Simulation summary

When BaCuAs (P63/mmc) is measured, a = 4.372 Å (X-ray diffraction). Calculations on BaCuAs (P6_3/mmc) with r2SCAN (remark: without dispersion, so weakly bound layers or chains may lie too far apart) yield a lattice parameter a of 4.336 Å and a unit cell dimension c of 9.251 Å. Calculations on wurtzite Al0.75Sc0.25N containing 12.5 at.% yttrium relative to total cations (zero stress, one Al30Sc12Y6N48 special quasirandom structure (SQS)) with r²SCAN+rVV10 (remark: not checked against measurements) yield a lattice parameter a of 3.322 Å and a c-axis length of 5.028 Å. Measurements on TiH2 (I4/mmm) find a = 4.44 Å (ε, face-centred tetragonal, face-centred tetragonal cell, cathodically formed hydride layer). With RPBE, we obtain for ε-TiH2 (I4/mmm) a lattice parameter a of 3.212 Å and a unit cell dimension c of 4.277 Å. Calculations on zinc blende Al0.67Sc0.33N with Gd on 4.17% of the cation sites (stress-free, one quasi-random Al30Sc16Gd2N48 cell) with r²SCAN+rVV10 (remark: not checked against measurements) yield a lattice parameter a of 4.570 Å. Calculations on Na/Sc co-doped rocksalt ZnO with 4.17% Na and 4.17% Sc on the cation sites (zero stress, one Zn44Na2Sc2O48 special quasirandom structure (SQS)) with LDA (remark: not checked against measurements) yield a lattice parameter a of 4.229 Å. With PBEsol, we obtain for wurtzite AlN with Zn on 16.7% of the cation sites and Si on 16.7% of the cation sites ((0001) film at +2% biaxial strain, one quasi-random Al32Zn8Si8N48 cell) (remark: not checked against measurements) a lattice parameter a of 3.167 Å and a c-axis length of 4.947 Å. When Ag3In (Pm-3m) is measured, a = 4.144 Å (diffraction). Calculations on alpha′-Ag3In (Pm-3m) with r2SCAN yield a lattice parameter a of 4.1876 Å. Calculations on Sr3Hf2O7 (Ruddlesden-Popper) ((001) film at 0% biaxial strain, space group Cmc21, the ideal Ruddlesden-Popper cell's axes a ≤ b) with PBEsol (remark: not checked against measurements) yield a lattice parameter a of 4.080 Å, a unit-cell edge length b of 4.080 Å, a cell length c of 20.754 Å, a V/f.u. of 172.76 Å3 and a ⟨B–X–B⟩ angle (B = octahedral cation, X = bridging anion) of 158.2 °. With PBEsol, we obtain for polar orthorhombic (Pca21) Hf0.5Zr0.5O2 with La on 6.25% of the cation sites and compensating vacancies on 1.56% of the O sites ((001) film at -1% biaxial strain, one quasi-random Hf15Zr15La2O63 cell) (remark: not checked against measurements) a lattice parameter a of 5.219 Å, a cell parameter b of 5.010 Å and a c-axis length of 5.137 Å. With r2SCAN, we obtain for a random bcc Mo0.75Ta0.25 alloy a lattice parameter a of 3.185 Å, an average Mo-Mo bond length of 2.748 Å, an average molybdenum-tantalum bond length of 2.766 Å and an average Ta-Ta bond length of 2.815 Å. Calculations on Sr-doped polar orthorhombic ZrO2 (Pca2₁) with Sr on 3.12% of cation sites and charge-compensating vacancies on 1.56% of O sites (zero stress, one Zr31SrO63 special quasirandom structure (SQS)) with r2SCAN (remark: not checked against measurements) yield a lattice parameter a of 5.297 Å, a cell parameter b of 5.078 Å and a c-axis length of 5.121 Å. With r²SCAN+rVV10, we obtain for layered hexagonal ZnO alloyed with Sr (25% of the cation sublattice), flat layers imposed (zero stress, one Zn36Sr12O48 special quasirandom structure (SQS)) (remark: not checked against measurements) a lattice parameter a of 3.571 Å and a c-axis length of 4.761 Å. With LDA, we obtain for GaN constrained to the flat-layered hexagonal structure and containing 6.25% Mg on a cation basis plus compensating V_N on 2.08% of the N sublattice (zero stress, one Ga45Mg3N47 special quasirandom structure (SQS)) (remark: not checked against measurements) a lattice parameter a of 3.310 Å and a c-axis length of 4.596 Å. Experimentally, TiPt3 (Pm-3m) has a = 3.89 Å (L1_2). Calculations on L12 TiPt3 (Pm-3m) with PBEsol yield a lattice parameter a of 3.899 Å. With LDA, we obtain for a perovskite SrTiO3 supercell of 8 formula units with 1 Ti vacancy and 2 O vacancies (zero-stress geometry in P1, lowest-energy atomic arrangement found, axes chosen so that apc ≤ bpc ≤ cpc) (remark: not checked against measurements) a lattice parameter a of 3.821 Å, a unit-cell edge length b of 3.823 Å, a cell length c of 3.903 Å, a V/f.u. of 57.01 Å3, a ⟨B–X–B⟩ angle (B = octahedral cation, X = bridging anion) of 167.0 ° and a maximum angular distortion of the unit cell from 90° of 0.4 °. With LDA, we obtain for layered hexagonal GaN alloyed with B (16.7% of the cation sublattice), flat layers imposed (Ga40B8N48 SQS supercell, one configuration, coherent with wurtzite (0001) at +1% biaxial strain) (remark: not checked against measurements) a lattice parameter a of 3.079 Å and a c-axis length of 5.165 Å. With LDA, we obtain for wurtzite Al0.83Sc0.17N containing 33.3 at.% gallium relative to total cations (zero stress, one Al24Ga16Sc8N48 special quasirandom structure (SQS)) a lattice parameter a of 3.177 Å and a c-axis length of 5.051 Å. With PBEsol, we obtain for CaZrO3 perovskite ((001) film at +3% biaxial strain, space group Cc, pseudocubic axes a ≤ b) (remark: not checked against measurements) a lattice parameter a of 4.111 Å, a unit-cell edge length b of 4.111 Å, a cell length c of 3.962 Å, a V/f.u. of 66.90 Å3, a ⟨B–X–B⟩ angle (B = octahedral cation, X = bridging anion) of 147.0 ° and a maximum angular distortion of the unit cell from 90° of 1.6 °. Calculations on B1-phase AlN with Y occupying 41.7% of cation sites (zero stress, one Al28Y20N48 special quasirandom structure (SQS)) with LDA (remark: not checked against measurements) yield a lattice parameter a of 4.477 Å. Calculations on (Na, Al) co-doped layered hexagonal ZnO with 16.7% Na and 16.7% Al on the cation sites, layers held flat (zero stress, one Zn32Na8Al8O48 special quasirandom structure (SQS)) with r2SCAN (remark: not checked against measurements) yield a lattice parameter a of 3.465 Å and a c-axis length of 4.343 Å. With LDA, we obtain for perovskite BaTiO3 with 1 Ti vacancy and 2 O vacancies in 8 formula units (lowest arrangement found, stress-free, space group Cm, pseudocubic axes a ≤ b ≤ c) (remark: not checked against measurements) a lattice parameter a of 3.936 Å, a unit-cell edge length b of 3.936 Å, a cell length c of 3.985 Å, a V/f.u. of 61.72 Å3, a ⟨B–X–B⟩ angle (B = octahedral cation, X = bridging anion) of 173.3 ° and a maximum angular distortion of the unit cell from 90° of 0.3 °. With r²SCAN+rVV10, we obtain for wurtzite AlN containing 33.3 at.% indium relative to total cations ((0001) film, εxx = εyy = +1%, single SQS cell (Al32In16N48)) (remark: not checked against measurements) a lattice parameter a of 3.274 Å and a c-axis length of 5.192 Å. With r²SCAN+rVV10, we obtain for Pca2_1 Hf0.5Zr0.5O2:(La,Ce) with 12.5% La and 6.25% Ce on the cation sublattice and 3.12% charge-compensating V_O on the O sublattice (zero stress, one Hf13Zr13La4Ce2O62 special quasirandom structure (SQS)) (remark: not checked against measurements; the polar phase is strongly distorted) a lattice parameter a of 5.277 Å, a cell parameter b of 5.169 Å and a c-axis length of 5.173 Å. With r2SCAN, we obtain for layered hexagonal AlN alloyed with Sc (33.3% of the cation sublattice), flat layers imposed (Al32Sc16N48 SQS supercell, one configuration, coherent with wurtzite (0001) at +1% biaxial strain) (remark: not checked against measurements) a lattice parameter a of 3.296 Å and a c-axis length of 4.453 Å.